Computed values

PBE+U run on V3WP4O20 in P2 finished: atomic volume = 12.5 Å3/atom
SCAN+rVV10 run on Cs3RbSe2 in P-4m2 finished: atomic volume = 47.4 Å3/atom
PET-OMat-S (machine-learned potential) run on Cs3TbF6 in Fm-3m finished: atomic volume = 25.7 Å3/atom; vs observed: volume = 23.53 Å³/atom (diffraction)
DFT (r2SCAN) run on TiSi3NbC5 in P3m1 finished: atomic volume = 11.7 Å3/atom
hybrid DFT (HSE06) run on Pd3Ag2 in P4/mmm, +2% biaxial strain in the (001) plane finished: atomic volume = 16.1 Å3/atom
DFT (r2SCAN) run on AgNa2VSe4 in I-42m finished: atomic volume = 25.0 Å3/atom
DFT (r2SCAN) run on Sr4PBiSe in I4mm finished: atomic volume = 37.5 Å3/atom
DFT (r2SCAN) run on Bi2PS2 in C2/m finished: atomic volume = 25.5 Å3/atom
HISS run on SrRh2O6 in P-31m (remark: doubtful) finished: atomic volume = 13.6 Å3/atom
rVV10 run on Ga2Te2ClBr in P-1, P-1 order with 100% unlike pairs finished: atomic volume = 32.1 Å3/atom
DFT (LDA) run on Pb2H3Br in P-3m1 finished: atomic volume = 16.4 Å3/atom
rVV10 run on naphthalene (C10H8), at 0.5 GPa finished: atomic volume = 8.9 Å3/atom; vs observed: C10H8 (P21/c) at ambient pressure: volume = 10.22 Å³/atom (173 K, diffraction)